Simulation summary

Compound & Symmetry & Case & Theory & Remark & Result & observed \\
\hline
Se₅Ta₂ & Cmmm & under 1.5 GPa & LAK & doubtful: the average over energy may be far from the value at the Fermi level itself, and can even change the other way & mean density of states in a window of roughly ±0.2 eV centred on EF 0.537 states/eV per atom & - \\
CN₄Ta₂V₃ & Cm & - & r2SCAN+rVV10 & - & mean density of states in a window of roughly ±0.2 eV centred on EF 0.437 states/eV per atom & - \\
HfSe₄Sn & - & nanosheet & LDA & - & mean density of states in a window of roughly ±0.2 eV centred on EF 0.218 states/eV per atom & - \\
copper monoxide & P4₂/mmc & - & optB88-vdW & - & mean density of states in a window of roughly ±0.2 eV centred on EF 0.548 states/eV per atom; Fermi velocity averaged over the Fermi surface 2.975 10⁵ m/s & - \\
Ba2TiRuO6 & Fm-3m & - & PBE+rVV10L & - & mean density of states in a window of roughly ±0.2 eV centred on EF 0.244 states/eV per atom; spin polarisation near the Fermi level -83.49 %; largest single-site spin moment (m_max) 1.358 Bohr magnetons & - \\
OPdPtTe & Pmm2 & - & r2SCAN & doubtful & mean density of states in a window of roughly ±0.2 eV centred on EF 0.096 states/eV per atom & - \\
ReTi & Cmmm & - & PBE & - & mean density of states in a window of roughly ±0.2 eV centred on EF 0.981 states/eV per atom; Fermi velocity averaged over the Fermi surface 4.579 10⁵ m/s & - \\
PbSiGe2 & P-4m2 & -0.5% uniaxial strain along [110] & PW91 & doubtful & mean density of states in a window of roughly ±0.2 eV centred on EF 0.083 states/eV per atom & - \\
AuCuPdSn & Pmm2 & under biaxial strain of -3.6% in the (100) plane, other dimensions fixed & PBEsol & - & mean density of states in a window of roughly ±0.2 eV centred on EF 0.328 states/eV per atom; strain energy 46.68 meV per atom; average of the two in-plane principal stresses (tension taken as positive) -14.01 GPa & - \\
double perovskite Ba2FeMoO6 & Fm-3m & at 6 GPa & PBE & - & mean density of states in a window of roughly ±0.2 eV centred on EF 0.198 states/eV per atom; spin polarisation near the Fermi level -100 %; largest single-site spin moment (m_max) 3.705 Bohr magnetons & Ba2FeMoO6 (Fm-3m) at ambient pressure: ordered moment 4.1 μB (for Fe, 10 K, neutron powder diffraction) \\
titanium(IV) selenide & - & nanosheet, both in-plane lattice constants changed by -1.5% & r2SCAN & - & mean density of states in a window of roughly ±0.2 eV centred on EF 0.222 states/eV per atom; strain energy 5.853 meV per atom; average in-plane stress (tensile positive) -1.443 N/m & - \\
GaSiV₆ & Pm3̄ & (001) biaxial strain, ε = -1.5% & PBE & - & mean density of states in a window of roughly ±0.2 eV centred on EF 1.468 states/eV per atom & - \\
TiSnSe4 & P2/m & -1% biaxial strain in the (100) plane & PBE+D3(BJ) & - & mean density of states in a window of roughly ±0.2 eV centred on EF 0.284 states/eV per atom; strain energy 1.354 meV per atom; average of the two in-plane principal stresses (tension taken as positive) -0.946 GPa & - \\
O₆Ru₂SnSr & P4/mmm & under 8 GPa & rSCAN & doubtful: the k-mesh, or the interpolation on it, may be too coarse & mean density of states in a window of roughly ±0.2 eV centred on EF 0.858 states/eV per atom & - \\
cupric selenide & Fm3̄m & - & PBEsol & - & mean density of states in a window of roughly ±0.2 eV centred on EF 0.491 states/eV per atom; Fermi velocity averaged over the Fermi surface 8.582 10⁵ m/s; arithmetic mean of the Voigt and Reuss shear moduli 36.12 GPa; Young's modulus (Voigt–Reuss–Hill average) 97.29 GPa; second-order elastic constant C11 200.6 GPa; second-order elastic constant C12 58.44 GPa & - \\
diamond cubic elemental tin & - & - & r2SCAN & - & mean density of states in a window of roughly ±0.2 eV centred on EF 0.029 states/eV per atom; arithmetic mean of the Voigt and Reuss shear moduli 25.31 GPa; Young's modulus (Voigt–Reuss–Hill average) 63.61 GPa; second-order elastic constant C11 67.45 GPa; second-order elastic constant C12 31.58 GPa; second-order elastic constant C44 31.88 GPa & C11 69 GPa (gray tin, 300 K), C12 29.3 GPa (gray tin, 300 K), C44 36.2 GPa (gray tin); Sn (I41/amd): shear modulus 20 GPa; Sn (β (tetragonal), I41/amd): Young's modulus 44 GPa \\